Computed values

HSE06 gives Cd3O2S (Cc, monoclinic) a computed band gap of 1.14 eV.
HSE06+D3 predicts that lithium cadmium aluminum telluride (LiCd2AlTe4) (I-42m, tetragonal) has a computed band gap of 2.63 eV.
HSE06 gives W3TeS5 (Pnma, orthorhombic) a computed band gap of 1.77 eV.
r²SCAN+rVV10 gives scandium gallium telluride (ScGaTe3) (R3m, rhombohedral) a computed band gap of 0.29 eV.
r²SCAN gives ScB3C3 (P63/mcm, hexagonal) a computed band gap of 0.00 eV.
DD-r²SCANH with spin-orbit coupling predicts that lanthanum copper telluride (LaCuTe2) (P21/c, monoclinic) has a computed band gap of 1.04 eV.
r²SCAN gives CsNi3Sc12Ge3Te12 (P-62m, hexagonal) a computed band gap of 0.00 eV.
HSE06 gives Sc6HfNb5O24 (P-1) a computed band gap of 0.21 eV.
r²SCAN+D4 gives tantalum telluride (TaTe2) (R3m, rhombohedral) (remark: without spin-orbit coupling) a computed band gap of 0.09 eV. Experiment gives TaTe2 (C2/m) a band gap of 0 eV (metallic, no gap).
HSE06 predicts that SrMg2P2 (P-3m1) has a computed band gap of 2.11 eV.
HSE06 predicts that β-Mn-type Mo3Al2C has a computed band gap of 0.00 eV. In experiments on Mo3Al2C (P4132), the band gap is 0 eV (β-Mn type, a metal, no gap).
r²SCAN gives Fe2Co3Ga intermetallic (P-3m1, trigonal) a computed band gap of 0.00 eV.
HSEsol gives cesium lead indium bromide (Cs6Pb5InBr18) (P-1, triclinic) a computed band gap of 1.10 eV.
DD-r²SCANH with spin-orbit coupling predicts that chalcopyrite AgGaSe2 (I-42d, tetragonal) has a computed band gap of 1.53 eV. In the lab, it shows a band gap of 1.8 eV (powder, optical band gap).
r²SCAN gives L12 TaCo3 (Pm-3m, cubic) a computed band gap of 0.00 eV.
HSE06 gives MgInAlP2Se (Pc) a computed band gap of 2.64 eV.
r²SCAN predicts that ZnAl2P2S (Pca21) has a computed band gap of 2.74 eV.
r²SCAN+rVV10 gives sodium cadmium aluminum fluoride (NaCdAlF6) (P6322, hexagonal) a computed band gap of 5.67 eV.
r²SCAN predicts that AuBe5-type ZrNi5 (F-43m) has a computed band gap of 0.00 eV. In the lab, it shows a band gap of 0 eV (AuBe5 type, a metal, no gap).
r²SCAN gives Ti2MoTc2 intermetallic (R-3m, rhombohedral) a computed band gap of 0.00 eV.
r²SCAN gives Ti3Ta22Hg5 intermetallic (P4, tetragonal) a computed band gap of 0.00 eV.
r²SCAN predicts that NaBeB3O6 (C2221, orthorhombic) has a computed band gap of 5.38 eV.
HSE06 predicts that Li2Ba3(O2)4 (C2/c, monoclinic) has a computed band gap of 4.08 eV.
HSE06 with spin-orbit coupling gives ordered In0.5Al0.5As (R3m, rhombohedral) a computed band gap of 1.26 eV.